[PET-OMAD-S (machine-learned potential)] monoclinic Sb4AlN3As2 (space group Cm): volume = 20 Å³ per atom
[r²SCAN] rhombohedral Pb2ZnFeO6 (space group R3): volume = 13 Å³ per atom
[r²SCAN] trigonal Bi8Au4PdNi3 (space group P-3m1): volume = 23 Å³ per atom
[SevenNet-l3i5 (machine-learned potential)] rhombohedral Ge3Sn3C4 (space group R3m) (remark: doubtful: it relaxed to a cell whose proportions differ from the given one's by over 8%): volume = 16 Å³ per atom
[PET-OMAD-S (machine-learned potential)] orthorhombic Y4CaSrO8 (space group Amm2), (001) in-plane biaxial strain of +2.4%: volume = 15 Å³ per atom
[PBEsol] trigonal Co5Ge (space group P-3m1), under 2.5 GPa: volume = 11 Å³ per atom
[MACE-MPA-0 (machine-learned potential)] Ti6Fe7 (space group R-3m): volume = 14 Å³ per atom
[Hartree-Fock] monoclinic SrSe2 (space group C2/c): volume = 33 Å³ per atom
[r²SCAN] tetragonal Y4CGa2 (space group I4/mmm): volume = 24 Å³ per atom
[r²SCAN+D3(BJ)] monoclinic Bi2Hg3S2Cl8 (space group C2/m), (100) in-plane biaxial strain of +1.6%: volume = 27 Å³ per atom; vs measured: unstrained Bi2Hg3S2Cl8 (C2/m): volume 26.40 Å³/atom (293 K, diffraction)
[MACE-MPA-0 (machine-learned potential)] tetragonal In4YLa3 (space group P4/mmm), under uniaxial strain of +3% in the [100] direction: volume = 30 Å³ per atom
[LAK] cubic InSc3N4 (space group Pm-3m): volume = 12 Å³ per atom